First-principles data

r2SCAN+rVV10 gives Hf3PtS3Se5 (P3m1, #156) ((0001) in-plane biaxial strain of -2%) an average volume per atom of 22.6 A^3/atom.
r2SCAN+SOC gives Ru3ZnAl4 (Pmmm, #47) an average volume per atom of 13.5 A^3/atom.
MACE-MPA-0 (machine-learned potential) predicts that Ta2W2Ti (I4mm, #107) has an average volume per atom of 17.0 A^3/atom.
MACE-MPA-0 (machine-learned potential) gives Cd2SnO4 (Pbam, #55) an average volume per atom of 13.2 A^3/atom. Experiment gives it a volume of 12.51 Å³/atom (diffraction).